Computed values

When ScPdCoIn (space group F4̄3m, no. 216) is calculated with PBEsol, the single-crystal elastic constant C12 is 116.3 GPa, the single-crystal elastic constant C44 is 77.75 GPa, the maximum site-projected spin moment is 0.889 μ_B, the VRH Poisson's ratio is 0.333, the vL (polycrystal) is 4.860 km/s and the shear sound speed (polycrystalline) is 2.434 km/s.

We ran PBEsol on MnSc2O (space group R3m) and found that its single-crystal elastic constant C12 is 71.36 GPa, its single-crystal elastic constant C13 is 42.02 GPa, its single-crystal elastic constant C33 is 222.7 GPa, its single-crystal elastic constant C44 is 51.29 GPa, its maximum site-projected spin moment is 3.030 μ_B and its VRH Poisson's ratio is 0.248.

We ran PBEsol on NiPt2Pd (space group P4/mmm) and found that its single-crystal elastic constant C12 is 151.6 GPa, its single-crystal elastic constant C13 is 200.4 GPa, its single-crystal elastic constant C33 is 303.1 GPa, its single-crystal elastic constant C44 is 112.9 GPa, its maximum site-projected spin moment is 0.824 μ_B and its VRH Poisson's ratio is 0.338.

We ran PBEsol on LaRhCo₂ (space group R3̄m, no. 166) and found that its single-crystal elastic constant C12 is 114.3 GPa, its single-crystal elastic constant C13 is 44.89 GPa, its single-crystal elastic constant C33 is 164.4 GPa, its single-crystal elastic constant C44 is 16.79 GPa, its maximum site-projected spin moment is 0.921 μ_B and its VRH Poisson's ratio is 0.336.

We ran PBEsol on Ba₂CoSn (space group R3m, no. 160) and found that its single-crystal elastic constant C12 is 26.49 GPa, its single-crystal elastic constant C13 is 4.12 GPa, its single-crystal elastic constant C33 is 16.56 GPa, its single-crystal elastic constant C44 is 1.85 GPa, its maximum site-projected spin moment is 0.816 μ_B and its VRH Poisson's ratio is 0.370.

When FeRh2In (space group P4/mmm) is calculated with N12, the single-crystal elastic constant C12 is 187.8 GPa, the single-crystal elastic constant C13 is 147.9 GPa, the single-crystal elastic constant C33 is 252.9 GPa, the single-crystal elastic constant C44 is 91.42 GPa, the maximum site-projected spin moment is 3.025 μ_B and the VRH Poisson's ratio is 0.367.

We ran PBEsol on CrMnCoSi (space group F4̄3m, no. 216) (remark: doubtful) and found that its single-crystal elastic constant C12 is 178.7 GPa, its single-crystal elastic constant C44 is 145.7 GPa, its maximum site-projected spin moment is 2.411 μ_B, its VRH Poisson's ratio is 0.296, its vL (polycrystal) is 7.005 km/s and its shear sound speed (polycrystalline) is 3.773 km/s.

We ran PBEsol on HfZrMoCo (space group P4mm, no. 99) and found that its single-crystal elastic constant C12 is 160.1 GPa, its single-crystal elastic constant C13 is 109.8 GPa, its single-crystal elastic constant C33 is 261.8 GPa, its single-crystal elastic constant C44 is 49.22 GPa, its maximum site-projected spin moment is 0.308 μ_B and its VRH Poisson's ratio is 0.356.

When PdNi₂Al (space group P4/mmm, no. 123) is calculated with PBEsol, the single-crystal elastic constant C12 is 173.1 GPa, the single-crystal elastic constant C13 is 161.4 GPa, the single-crystal elastic constant C33 is 264.7 GPa, the single-crystal elastic constant C44 is 126.7 GPa, the maximum site-projected spin moment is 0.306 μ_B and the VRH Poisson's ratio is 0.311.

We ran PBEsol on WFeIrRh (space group I4̄m2, no. 119) and found that its single-crystal elastic constant C12 is 228.6 GPa, its single-crystal elastic constant C13 is 227.3 GPa, its single-crystal elastic constant C33 is 504.8 GPa, its single-crystal elastic constant C44 is 192.9 GPa, its maximum site-projected spin moment is 2.296 μ_B and its VRH Poisson's ratio is 0.274.

We ran PBEsol on AuCoP (space group F4̄3m, no. 216) and found that its single-crystal elastic constant C12 is 128.7 GPa, its single-crystal elastic constant C44 is 25.51 GPa, its maximum site-projected spin moment is 1.051 μ_B, its VRH Poisson's ratio is 0.403, its vL (polycrystal) is 4.331 km/s and its shear sound speed (polycrystalline) is 1.745 km/s.

When MnFePtAl (space group F4̄3m, no. 216) is calculated with PBEsol, the single-crystal elastic constant C12 is 183.2 GPa, the single-crystal elastic constant C44 is 132.3 GPa, the maximum site-projected spin moment is 2.961 μ_B, the VRH Poisson's ratio is 0.323, the vL (polycrystal) is 5.476 km/s and the shear sound speed (polycrystalline) is 2.800 km/s.

When MnFeAl₂ (space group P4/mmm, no. 123) is calculated with PBEsol, the single-crystal elastic constant C12 is 101.2 GPa, the single-crystal elastic constant C13 is 130.3 GPa, the single-crystal elastic constant C33 is 236.4 GPa, the single-crystal elastic constant C44 is 143.0 GPa, the maximum site-projected spin moment is 2.182 μ_B and the VRH Poisson's ratio is 0.240.

When MgGdCu2 (space group Fm-3m) is calculated with r2SCAN, the single-crystal elastic constant C12 is 55.68 GPa, the single-crystal elastic constant C44 is 21.46 GPa, the maximum site-projected spin moment is 6.919 μ_B, the VRH Poisson's ratio is 0.358, the vL (polycrystal) is 3.829 km/s and the shear sound speed (polycrystalline) is 1.801 km/s.

We ran PBEsol on CaLaCoGa (space group F4̄3m, no. 216) (remark: not the ground state) and found that its single-crystal elastic constant C12 is 39.43 GPa, its single-crystal elastic constant C44 is 22.29 GPa, its maximum site-projected spin moment is 1.065 μ_B, its VRH Poisson's ratio is 0.330, its vL (polycrystal) is 3.600 km/s and its shear sound speed (polycrystalline) is 1.815 km/s.

We ran PBEsol on YCo₂Ag (space group P4/mmm, no. 123) and found that its single-crystal elastic constant C12 is 95.78 GPa, its single-crystal elastic constant C13 is 101.5 GPa, its single-crystal elastic constant C33 is 153.9 GPa, its single-crystal elastic constant C44 is 75.09 GPa, its maximum site-projected spin moment is 0.977 μ_B and its VRH Poisson's ratio is 0.307.

We ran r2SCAN on Zr2FeZn (space group P4/mmm) and found that its single-crystal elastic constant C12 is 79.92 GPa, its single-crystal elastic constant C13 is 79.23 GPa, its single-crystal elastic constant C33 is 155.6 GPa, its single-crystal elastic constant C44 is 28.13 GPa, its maximum site-projected spin moment is 1.851 μ_B and its VRH Poisson's ratio is 0.346.

When FePtNi₂ (space group P4/mmm, no. 123) is calculated with PBEsol, the single-crystal elastic constant C12 is 185.6 GPa, the single-crystal elastic constant C13 is 185.8 GPa, the single-crystal elastic constant C33 is 326.2 GPa, the single-crystal elastic constant C44 is 147.3 GPa, the maximum site-projected spin moment is 3.032 μ_B and the VRH Poisson's ratio is 0.297.

We ran PBEsol on YZrCu₂ (space group Fm3̄m, no. 225) and found that its single-crystal elastic constant C12 is 84.58 GPa, its single-crystal elastic constant C44 is 35.54 GPa, its maximum site-projected spin moment is 0.247 μ_B, its orientationally averaged unscreened plasma frequency is 4.452 eV, its product of resistivity and electron mean free path, averaged over directions is 9.602 10⁻¹⁶ Ω m² and its VRH Poisson's ratio is 0.366.

We ran PBEsol on CrSi2 (space group P4/mmm) (remark: not the ground state) and found that its single-crystal elastic constant C12 is 113.2 GPa, its single-crystal elastic constant C13 is 125.1 GPa, its single-crystal elastic constant C33 is 272.7 GPa, its single-crystal elastic constant C44 is 117.7 GPa, its maximum site-projected spin moment is 1.390 μ_B and its VRH Poisson's ratio is 0.275. In experiments on CrSi2 (P6222), the Poisson's ratio is 0.16 (single crystal).

When ordered MnIn₀.₅Ga₀.₅ (space group P4/mmm, no. 123) is calculated with PBEsol, the single-crystal elastic constant C12 is 66.24 GPa, the single-crystal elastic constant C13 is 94.93 GPa, the single-crystal elastic constant C33 is 150.5 GPa, the single-crystal elastic constant C44 is 77.25 GPa, the maximum site-projected spin moment is 2.583 μ_B and the VRH Poisson's ratio is 0.285.

When CaTiCu₂ (space group P4/mmm, no. 123) is calculated with PBEsol, the single-crystal elastic constant C12 is 67.38 GPa, the single-crystal elastic constant C13 is 52.97 GPa, the single-crystal elastic constant C33 is 143.4 GPa, the single-crystal elastic constant C44 is 36.10 GPa, the maximum site-projected spin moment is 0.215 μ_B and the orientationally averaged unscreened plasma frequency is 3.804 eV.

When Fe₂NiSn (space group F4̄3m, no. 216) is calculated with PBEsol, the single-crystal elastic constant C12 is 161.0 GPa, the single-crystal elastic constant C44 is 104.8 GPa, the maximum site-projected spin moment is 2.732 μ_B and the VRH Poisson's ratio is 0.367.

When NbFeCoSi (space group F4̄3m, no. 216) is calculated with BEEF-vdW, the single-crystal elastic constant C12 is 181.0 GPa, the single-crystal elastic constant C44 is 97.32 GPa, the maximum site-projected spin moment is 1.127 μ_B, the VRH Poisson's ratio is 0.341, the vL (polycrystal) is 6.435 km/s and the shear sound speed (polycrystalline) is 3.159 km/s.

When CoNi₂Al (space group R3̄m, no. 166) is calculated with PBEsol, the single-crystal elastic constant C12 is 130.4 GPa, the single-crystal elastic constant C13 is 106.9 GPa, the single-crystal elastic constant C33 is 391.8 GPa, the single-crystal elastic constant C44 is 83.46 GPa, the maximum site-projected spin moment is 1.701 μ_B and the VRH Poisson's ratio is 0.304.

We ran PBEsol on FePt₂Pd (space group P4/mmm, no. 123) (remark: not the ground state) and found that its single-crystal elastic constant C12 is 112.7 GPa, its single-crystal elastic constant C13 is 173.2 GPa, its single-crystal elastic constant C33 is 320.7 GPa, its single-crystal elastic constant C44 is 104.6 GPa, its maximum site-projected spin moment is 2.980 μ_B and its VRH Poisson's ratio is 0.328.

When VAu (space group P4/nmm, no. 129) is calculated with PBEsol, the single-crystal elastic constant C12 is 192.5 GPa, the single-crystal elastic constant C13 is 170.4 GPa, the single-crystal elastic constant C33 is 234.5 GPa, the single-crystal elastic constant C44 is 65.22 GPa, the maximum site-projected spin moment is 0.366 μ_B and the VRH Poisson's ratio is 0.393.

We ran PBEsol on LaIrCo₂ (space group C2/m, no. 12) (remark: doubtful: it relaxed to a cell whose proportions differ from the given one's by over 8%) and found that its single-crystal elastic constant C12 is 118.5 GPa, its single-crystal elastic constant C13 is 48.66 GPa, its single-crystal elastic constant C33 is 178.6 GPa, its single-crystal elastic constant C44 is 17.70 GPa, its maximum site-projected spin moment is 0.880 μ_B and its VRH Poisson's ratio is 0.330.

We ran PBEsol on Fe2NiPb (space group F-43m) and found that its single-crystal elastic constant C12 is 146.4 GPa, its single-crystal elastic constant C44 is 74.39 GPa, its maximum site-projected spin moment is 2.793 μ_B and its VRH Poisson's ratio is 0.393.

We ran PBEsol on TiIrAg₂ (space group P4/mmm, no. 123) and found that its single-crystal elastic constant C12 is 206.2 GPa, its single-crystal elastic constant C13 is 136.3 GPa, its single-crystal elastic constant C33 is 210.5 GPa, its single-crystal elastic constant C44 is 60.08 GPa, its maximum site-projected spin moment is 0.457 μ_B and its orientationally averaged unscreened plasma frequency is 3.859 eV.

When CoNi₂Mn (space group R3̄m, no. 166) is calculated with PBEsol, the single-crystal elastic constant C12 is 185.3 GPa, the single-crystal elastic constant C13 is 127.5 GPa, the single-crystal elastic constant C33 is 477.2 GPa, the single-crystal elastic constant C44 is 116.3 GPa, the maximum site-projected spin moment is 1.580 μ_B and the VRH Poisson's ratio is 0.285.

When inverse Heusler Fe₂CoGe is calculated with BEEF-vdW, the single-crystal elastic constant C12 is 158.5 GPa, the single-crystal elastic constant C44 is 123.4 GPa, the maximum site-projected spin moment is 2.674 μ_B, the VRH Poisson's ratio is 0.315, the vL (polycrystal) is 5.798 km/s and the shear sound speed (polycrystalline) is 3.016 km/s.